Computed values

Calculations on Si2CSn in Fmm2 (+2% uniaxial strain along [001], other dimensions held) with GGA-PBE yield a computed band gap of 0.00 eV.
Calculations on rhombohedral GaAlN2 in R3m, No. 160 (at 4.5 GPa) with GGA-PBEsol yield an effective mass of electrons of 0.23 mₑ.
Calculations on hexagonal close-packed Zn (uniaxial strain ∥ [11-20]: +1.2%) with MACE-MPA-0 (machine-learned potential) yield a total energy per atom referenced to zero strain of 0.516 meV per atom and a uniaxial stress (tension positive) of 0.864 GPa.
Calculations on trigonal MgZnSe2 in P3m1, No. 156 with GGA-PBE yield a reciprocal of the direction-averaged inverse hole effective mass of 0.344 mₑ.
Calculations on LiF in Fm-3m (+0.5% biaxial strain in the (111) plane) with revPBE (remark: doubtful) yield a reciprocal of the direction-averaged inverse hole effective mass of 2.376 mₑ.
Calculations on rhombohedral HgCdS2 in R3m, No. 160 with GGA-PBEsol yield a modulus of rigidity (Hill average) of 16.65 GPa, a modulus of elasticity (Hill average) of 45.79 GPa, an elastic modulus C11 of 89.72 GPa, an elastic modulus C12 of 50.15 GPa, an elastic modulus C13 of 44.00 GPa and an elastic modulus C33 of 93.15 GPa.
Calculations on β-SiC (-2.4% biaxial strain parallel to (001)) with PET-OMAD-S (machine-learned potential) yield a volume of 10.0 A^3/atom. In the lab, unstrained SiC (F-43m) shows a volume of 10.35 Å³/atom (diffraction).
With GGA-PBEsol, we obtain for B2 IrAl in Pm-3m a volume of 13.4 A^3/atom.